Simulation summary

compound  space group  system  lab value  method  remark  computed band gap [eV]
Li2V2Mo3S10  Cmcm  -  -  HSE06  -  1.36
mercury titanate (HgTiO3)  P21/c  -  -  DD-r²SCANH with spin-orbit coupling  -  4.43
copper germanate (CuGeO3)  C2/m  -  CuGeO3 (orthorhombic chain germanate, Pmma): band gap = 3.5 eV (optical absorption)  r²SCAN+U+rVV10  -  2.48
ZnVO3F  Pca21  -  -  HSE06  -  3.61
Bi3Ga5O12  Pm  -  -  r2SCAN  -  2.46
SrBi2O6  P-31m  -  optical gap = 2.0 eV (diffuse reflectance)  HSE06  -  2.80
SrLa5W2O12Cl5  P-1  -  -  r²SCAN+rVV10  -  3.50
Ho3ScS6  Ia-3  -  -  HSE06  4f levels left out  3.02
CsBC8  P63/mmc  -  -  r2SCAN  -  0.00
MgZn2Be3Te6  I-42d  start: r²SCAN  -  GW (G₀W₀@r²SCAN)  -  3.30
CuI  Pnma  -  CuI (F-43m): band gap = 3.0 eV (approximate)  HSE06+D3  -  2.71
Lu2Cr3O12  Fddd  -  -  r²SCANh  -  3.09
Mn4Co4Ni4GeSi3  P-43m  -  -  r2SCAN  -  0.00
GdYBi22As8Te24  P1  -  -  r²SCAN+rVV10  -  0.44
K3NaFe2O8  C2/c  -  -  HSE06  -  3.45
thortveitite-type indium germanate  -  -  band gap = 4.43 eV  an optimally tuned hybrid with spin-orbit coupling  -  5.12
boron oxide (B2O3)  Pbcn  -  B2O3 (amorphous): optical gap = 7.2 eV  HSE06  -  10.59
Mg3Pd4Sb  Im-3m  -  -  OFR2  -  0.00
Li4Ca3Ge2N6  C2/m  -  -  r2SCAN  -  3.16
SrLaInS4  Pnma  -  -  an optimally tuned hybrid with spin-orbit coupling  -  2.94
ThCr2Si2-type BaRu2As2  I4/mmm  -  band gap = 0 eV (metallic, no gap)  SCAN  -  0.00
Ru5ZnAl7  Cmmm  -  -  r2SCAN  -  0.00
Cu9Mg2GaSn4Te16  P-4  -  -  r2SCAN  -  0.00
Ti(CN2)2  Pn-3m  -  -  HSE06  -  2.72